DFT results

| compound | symmetry | case | theory | remark | average volume per atom [Å³/atom] | measured |
|---|---|---|---|---|---|---|
| CsN3 | R-3m | - | PET-OMAD-S (machine-learned potential) | - | 27 | - |
| CaAu2In | No. 225 | - | WC | - | 21 | - |
| BaAl2PtSi | No. 107 | - | r2SCAN | - | 21 | - |
| ordered Na1.5Li0.5Se | No. 115 | - | SevenNet-l3i5+D3(BJ) (machine-learned potential) | - | 23 | - |
| Nb2Ag | No. 12 | - | r2SCAN | - | 18 | - |
| SrCa2LaNi | No. 123 | - | CHGNet 0.3.0 (machine-learned potential) | - | 37 | - |
| CaMgAgAlS4 | No. 82 | - | r2SCAN | - | 24 | - |
| ordered Mg0.5Zn0.5Zr | No. 123 | - | MS2 | - | 20 | - |
| Sn2BiSbSe5 | No. 8 | - | PET-MAD-S 1.6 (machine-learned potential) | - | 29 | - |
| cubic GaN | - | - | PET-MAD-S 1.6 (machine-learned potential) | - | 11 | GaN (P63mc): volume = 11.52 Å³/atom (diffraction) |
| LiZrPtGa | No. 216 | - | r2SCAN+D3(BJ)-ATM | - | 16 | - |
| Cs2SrOsO6 | Fm-3m | - | r2SCAN | - | 17 | - |
| double perovskite Ba2HoSbO6 | - | - | r2SCAN | not the ground state | 15 | - |
| Cs2NaAsBr5Cl | No. 107 | - | r2SCAN | - | 33 | - |
| Nb3WO8 | No. 221 | [111] axis strained uniaxially by +0.8% | PBEsol | - | 10 | - |
| Mn7Pd | No. 229 | - | HSE06 | - | 17 | - |
| TiTa3C2P2 | No. 156 | - | PBEsol | - | 13 | - |
| PuCl3 | P63/m | - | PBEsol | - | 24 | volume = 24.99 Å³/atom (diffraction) |
| Mg2Pt | No. 140 | - | r2SCAN | - | 19 | - |
| KTlPdClBr3 | No. 6 | - | r2SCAN | - | 33 | - |
| YNiB2 | No. 38 | external pressure of 6 GPa | HISS | - | 13 | - |
| MgPt2In | I4/mmm | -3% biaxial strain in the (001) plane | r2SCAN | - | 16 | - |
| Ni2Cd3 | No. 164 | - | r2SCAN+rVV10 | - | 17 | - |
| BaTiO3 | No. 148 | - | rigid-ion Morse (force field) | - | 15 | BaTiO3 (R3m): volume = 12.84 Å³/atom (diffraction) |
| BaZnIn3 | No. 107 | - | LDA | - | 25 | - |
| La2ScZn | P4mm | - | vdW-DF | - | 29 | - |
| BaCd2CuO4 | No. 38 | - | MACE-MPA-0 (machine-learned potential) | - | 18 | - |
| Sc5Co4Cu | No. 123 | - | PET-OMat-S (machine-learned potential) | - | 16 | - |
| SrSnO3 | No. 63 | [100] axis strained uniaxially by +0.8% | rigid-ion Morse (force field) | - | 13 | unstrained SrSnO3 (Pnma): volume = 13.07 Å³/atom (diffraction) |
| GaAl2PAs2 | No. 44 | - | PET-MAD-S 1.6 (machine-learned potential) | - | 22 | - |
| BaZn4Si3 | P4/mmm | - | PET-OMat-S (machine-learned potential) | - | 20 | - |
| Mg6SSe2Te3 | No. 6 | - | PBEsol | - | 29 | - |